First-principles data

Calculations on Ge5SiN8 in I-4 with SCAN yield a calculated maximum gap around the Fermi energy of 2.268 eV and a calculated ε(lowest unoccupied) − ε(highest occupied) of 2.268 eV.
Calculations on corundum-type gallium(III) oxide with LDA yield a calculated maximum gap around the Fermi energy of 2.995 eV and a calculated ε(lowest unoccupied) − ε(highest occupied) of 2.995 eV. Experimentally, Ga2O3 (R-3c) has a band gap of 5.1 eV (α, corundum).
With PBE0@PBE, we obtain for Zn substituting for Cd in CdAl2Se4 in I41/amd (1 in 4) a calculated maximum gap around the Fermi energy of 3.083 eV and a calculated ε(lowest unoccupied) − ε(highest occupied) of 3.083 eV. Experimentally, undoped CdAl2Se4 (I-4) has a band gap of 3.07 eV (single crystal, 85 K, transmittance and reflectance).
With PBEsol, we obtain for LaOBiTe$_2$ in Cmme, No. 67 a calculated maximum gap around the Fermi energy of 0.527 eV and a calculated ε(lowest unoccupied) − ε(highest occupied) of 0.527 eV.
Calculations on Ge incorporated on the Al sublattice (Ge$_{\mathrm{Al}}$) in a sheet of aluminium chloride (12.5% Ge doping) with BLYP yield a calculated maximum gap around the Fermi energy of 3.769 eV and a calculated ε(lowest unoccupied) − ε(highest occupied) of 0.187 eV.
With PBE, we obtain for Mg2SnSiN4 in I-4 a calculated maximum gap around the Fermi energy of 2.312 eV and a calculated ε(lowest unoccupied) − ε(highest occupied) of 2.312 eV.
Calculations on chalcopyrite silver indium selenide with HSEsol yield a calculated maximum gap around the Fermi energy of 0.873 eV and a calculated ε(lowest unoccupied) − ε(highest occupied) of 0.873 eV. Measurements on AgInSe2 (I-42d) find a band gap of 1.2 eV (powder, optical band gap).
With LDA, we obtain for In$_3$Ga$_2$AlN$_6$ in Cm, No. 8 a calculated maximum gap around the Fermi energy of 0.711 eV and a calculated ε(lowest unoccupied) − ε(highest occupied) of 0.711 eV.
Calculations on a neutral Sc-on-Y antisite defect (Sc$_{\mathrm{Y}}$) in YSc$_2$InN$_4$ in P2/m, No. 10 (32-atom host supercell) with HSEsol yield a calculated maximum gap around the Fermi energy of 1.804 eV and a calculated ε(lowest unoccupied) − ε(highest occupied) of 1.804 eV.
Calculations on a neutral Ge-on-Si antisite defect (Ge$_{\mathrm{Si}}$) in SnSi$_2$Ge$_3$ in I-4m2, No. 119 (30-atom host supercell) with HSE06 yield a calculated maximum gap around the Fermi energy of 0.765 eV and a calculated ε(lowest unoccupied) − ε(highest occupied) of 0.765 eV.
With MS2, we obtain for rock salt lithium chloride in Fm-3m, No. 225 a calculated maximum gap around the Fermi energy of 7.427 eV and a calculated ε(lowest unoccupied) − ε(highest occupied) of 7.427 eV. As measured, it has a band gap of 9.4 eV.
Calculations on a neutral Te-on-Se antisite (next to 1 Al and 2 In) in a sheet of In2Al2Se3Te3 (20-atom cell) with PBEsol yield a calculated maximum gap around the Fermi energy of 0.400 eV and a calculated ε(lowest unoccupied) − ε(highest occupied) of 0.400 eV.
Calculations on stannite copper cadmium tin sulfide in I-42m, No. 121 with r²SCAN+D3(BJ) yield a calculated maximum gap around the Fermi energy of 0.465 eV and a calculated ε(lowest unoccupied) − ε(highest occupied) of 0.307 eV. In the lab, Cu2CdSnS4 (I-42m) shows a band gap of 1.4 eV (tetragonal).
With PBE+D3, we obtain for KAlTe$_2$ in I4/mcm, No. 140 (with -2% equibiaxial strain applied parallel to (001)) a calculated maximum gap around the Fermi energy of 1.582 eV and a calculated ε(lowest unoccupied) − ε(highest occupied) of 1.582 eV.
With r2SCAN, we obtain for Ge incorporated on the As sublattice (Ge$_{\mathrm{As}}$) (next to 1 Al and 3 Ga) in Ga$_2$AlSbAs$_2$ in Cm, No. 8 (12.5% Ge doping) (remark: doubtful: the k-mesh, or the interpolation on it, may be too coarse) a calculated maximum gap around the Fermi energy of 0.813 eV.
Calculations on a neutral O vacancy (next to 1 Nb and 2 Sb) in NbSbO5 in Cc (28-atom cell) with HSE06@PBE yield a calculated maximum gap around the Fermi energy of 2.506 eV and a calculated ε(lowest unoccupied) − ε(highest occupied) of 2.506 eV.